Computed values

r2SCAN+rVV10 predicts that C₂₂H₁₅Cl₂O₆P (P1) has an atomic volume of 11 Å³/atom. Measurements on it find a volume of 11.67 Å³/atom (293 K, diffraction).
r2SCAN+rVV10 shifted to the HSE06 gap gives NH₄InBr₄ (I4₁/a) an energy at which direct absorption first reaches 1 per micrometre of 4.05 eV, a calculated offset of the absorption onset above the band gap of 0.03 eV, an energy at which direct absorption first reaches 10 per micrometre of 4.54 eV, an α at 589 nm (direct transitions only) of 0.00 per μm and a photovoltaic efficiency limit of a 0.5 μm film from direct optical transitions of 0.0 %.